Q: What does LDA give for CuMn3As2 (P4mm, no. 99) (+3.6% uniaxial strain along [110], other dimensions held)?
A: The density of states N(E) averaged over approximately EF ± 0.2 eV is 0.692 states/eV per atom, the spin polarization near the Fermi level is -18.06 % and the maximum site-projected spin moment is 3.546 μ_B.

Q: What does GGA-PBE give for B2 iron rhodium?
A: The density of states N(E) averaged over approximately EF ± 0.2 eV is 0.953 states/eV per atom, the average Fermi velocity is 2.948 10⁵ m/s, the spin polarization near the Fermi level is -80.45 %, the modulus of rigidity (Hill average) is 79.81 GPa, the Hill Young's modulus EH is 211.0 GPa and the C11 is 263.4 GPa.
Experimentally, it has a Young's modulus of 170 GPa (measured Young's modulus).

Task: estimate the PBEsol+U result for TaTiO4 (Cmmm, no. 65).
Answer: density of states N(E) averaged over approximately EF ± 0.2 eV 0.440 states/eV per atom, spin polarization near the Fermi level 62.15 % and maximum site-projected spin moment 0.452 μ_B

Task: estimate the LDA result for Co2PCl (R3m, no. 160) (at 1 GPa) (remark: doubtful: it relaxed to a cell whose proportions differ from the given one's by over 8%).
Answer: density of states N(E) averaged over approximately EF ± 0.2 eV 0.579 states/eV per atom, average Fermi velocity 2.688 10⁵ m/s, spin polarization near the Fermi level -43.75 % and maximum site-projected spin moment 1.171 μ_B